First-principles data

* Br3CsPb [Cmcm]: PBEsol hole conductivity effective mass (directional harmonic mean) 0.586 m_e, Voigt–Reuss–Hill shear modulus 6.80 GPa, Hill-averaged Young's modulus 17.98 GPa, Poisson's ratio νH in the Hill approximation 0.321, polycrystalline P-wave velocity 2.235 km s⁻¹, aggregate shear-wave velocity VS 1.147 km s⁻¹ [experiment: Br3CsPb (Pnma): hole mass = 0.24 m_e (single crystal, angle-resolved photoelectron spectroscopy), Young's modulus = 15.8 GPa]
* CuAg2InTiSe4 [P-42m]: HSE06 (remark: doubtful) hole conductivity effective mass (directional harmonic mean) 1.278 m_e
* AgAsLi2S4 [I-42m]: PBEsol hole conductivity effective mass (directional harmonic mean) 1.338 m_e, Voigt–Reuss–Hill shear modulus 13.59 GPa, Hill-averaged Young's modulus 36.77 GPa, elastic stiffness constant C11 58.68 GPa, elastic stiffness constant C12 42.36 GPa, elastic stiffness constant C13 34.05 GPa
* Ge2O7Sb2 [C2/m]: PBEsol hole conductivity effective mass (directional harmonic mean) 1.333 m_e
* YSiTe3 [P-31m]: v2-sregTM hole conductivity effective mass (directional harmonic mean) 0.369 m_e
* O7Sb2Si2 [C2/m]: BEEF-vdW hole conductivity effective mass (directional harmonic mean) 1.071 m_e
* FI2KSn [P21/m], nanosheet, layer count 1: LDA hole conductivity effective mass (directional harmonic mean) 0.668 m_e
* Sr2Sn3O8 [C2/m]: r²SCAN hole conductivity effective mass (directional harmonic mean) 4.770 m_e, median optical transition energy 9.655 eV
* CdCl6CsSc [P312]: LDA (remark: doubtful) hole conductivity effective mass (directional harmonic mean) 7.426 m_e
* PdSSn [Pca21]: r²SCAN (remark: doubtful: the gap is so narrow that the bands may be inverted) hole conductivity effective mass (directional harmonic mean) 0.418 m_e
* KNaSe2Zn [C2/c]: r²SCAN hole conductivity effective mass (directional harmonic mean) 0.898 m_e
* Pb2SSeSnTe [Cm]: HSE06 (remark: doubtful) hole conductivity effective mass (directional harmonic mean) 0.147 m_e